Computed values

When AlN (hexagonal, P63mc) is measured, the band gap is 6.28 eV (0 K). When aluminum nitride (R3m) is calculated with HSE06, the computed widest gap near the Fermi level is 5.097 eV and the computed gap between filled and empty levels is 5.097 eV. We ran r²SCAN+rVV10 on a neutral Sn vacancy in Pb2SnBr6 (R-3m) (36-atom cell, from the pure elements) and found that its formation energy is 1.57 eV. We ran vdW-DF2 on the (100) UNiSb2 surface (P4/nmm) (8.6 Å thick layer) and found that its density of states within about 0.2 eV of the Fermi level is 1.246 states/eV per atom, its spin polarisation near the Fermi level is 38.48 % and its largest spin moment on one atom is 2.170 μB. We ran SOGGA on the neutral Ge self-interstitial in GeSi8C (Imm2) (50-atom cell, chemical potentials of the pure elements) (remark: doubtful: it includes the strain energy of another functional's geometry) and found that its formation energy is -1.34 eV. We ran PBEsol on Ru2PtNiAl4 (P4/mmm) and found that its density of states within about 0.2 eV of the Fermi level is 0.285 states/eV per atom, its shear modulus (Hill average) is 104.4 GPa, its Young's modulus (Hill average) is 267.4 GPa, its elastic constant C11 is 308.9 GPa, its elastic constant C12 is 162.9 GPa and its elastic constant C13 is 131.0 GPa. We ran LDA on the (010) surface of Sc6Ir5Pt (Cmmm) (19.9 Å film) (remark: doubtful: it includes the strain energy of another functional's geometry) and found that its surface energy is 2.43 J/m2. Experimentally, IrGe (Pnma) has a volume of 15.37 Å³/atom (diffraction). We ran r2SCAN on IrGe (P213) and found that its volume is 14.6 Å³/atom. We ran r2SCAN on Fe substituting for Si in BaSi2 (P6/mmm) (1 in 24) and found that its density of states within about 0.4 eV of the Fermi level is 0.451 states/eV per atom, its spin polarisation near the Fermi level is -3.37 %, its net spin moment of the cell is 2.033 μB and its largest spin moment on one atom is 2.452 μB. When the (11-20) surface of In3AlSb4 (P3m1) (6.8 Å film) is calculated with HSE06, the computed smallest direct gap is 1.169 eV. When the (100) Fe5Ga surface (Cmmm) (5.9 Å thick layer) is calculated with r2SCAN, the magnetic moment is 2.30 μB/atom. When the (010) InAl3As3Sb surface (Cm) (4.2 Å thick layer) is calculated with PBEsol, the surface energy is 0.56 J/m2. When a substitutional Hf impurity at the Pu site in B1 plutonium monoselenide (on 1 of 16 sublattice sites) is calculated with PBEsol, the lattice constant a is 5.739 Å, the mean distance from the doped site to its 6 nearest neighbours is 2.789 Å and the change in volume per atom is -1.541 %. We ran HSE06 on a substitutional S impurity at the O site (next to 2 Nb) in tetragonal potassium niobate (on 1 of 24 sublattice sites) and found that its computed widest gap near the Fermi level is 2.067 eV and its computed gap between filled and empty levels is 2.067 eV. We ran SOGGA on the neutral O interstitial in TiW2MoAl12 (Pmm2) (supercell size: 32 atoms) and found that its density of states within about 0.4 eV of the Fermi level is 0.352 states/eV per atom. When the neutral N interstitial in Ca2Ni3CuSi2 (P3m1) (32-atom cell, chemical potentials of the pure elements) is calculated with HSE06 (remark: doubtful: it includes the strain energy of another functional's geometry), the formation energy is 0.12 eV. When Ba4CuZn (P4/mmm) is calculated with PBEsol (remark: without LO-TO splitting), the highest zone-center phonon is 113 cm-1.